DFT results

dicopper oxide (Pn-3m), (001) biaxial strain, ε = +1.2%
functional: GGA-PBEsol
volume: 12.8 Å³ per atom
experiment: unstrained Cu2O (Pn-3m): volume = 12.96 Å³/atom (diffraction)

trigonal elemental selenium
functional: LDA
remark: doubtful: it relaxed to a cell whose proportions differ from the given one's by over 8%
volume: 23.0 Å³ per atom
experiment: volume = 26.10 Å³/atom (diffraction)

Ge2N2O (Cmc2_1), (100) biaxial strain, ε = +2%
functional: PET-MAD-S 1.6 (machine-learned potential)
volume: 14.2 Å³ per atom
experiment: unstrained Ge2N2O (Cmc21): volume = 13.68 Å³/atom (diffraction)

WMoO6 (P21), +0.75% uniaxial strain along [100]
functional: GGA-PBEsol
volume: 13.8 Å³ per atom

elemental silicon-XII, at a pressure of 2.5 GPa
functional: GGA-PBE
volume: 17.8 Å³ per atom
experiment: Si (Fd-3m) at ambient pressure: volume = 20.02 Å³/atom (diffraction)

Al2Os (I4/mmm), (001) biaxial strain, ε = +0.8%
functional: GGA-PBE
volume: 14.2 Å³ per atom

Nb2Ta2CN3 (Cm), +1.5% [100] uniaxial strain
functional: GGA-PBE
volume: 11.0 Å³ per atom

Co3Cu4Ti (P3m1)
functional: GGA-PBEsol
volume: 11.5 Å³ per atom

CuPdCo (P-3m1), (0001) biaxial strain, ε = +1.5%
functional: EAM (force field)
volume: 13.1 Å³ per atom

wurtzite boron monophosphide
functional: LAK
volume: 11.8 Å³ per atom
experiment: BP (F-43m): volume = 11.77 Å³/atom (diffraction)

NbMo (Pm-3m)
functional: SevenNet-l3i5 (machine-learned potential)
volume: 17.1 Å³ per atom

Ni3Pt3Fe2 (P4mm)
functional: MACE-MPA-0 (machine-learned potential)
volume: 13.2 Å³ per atom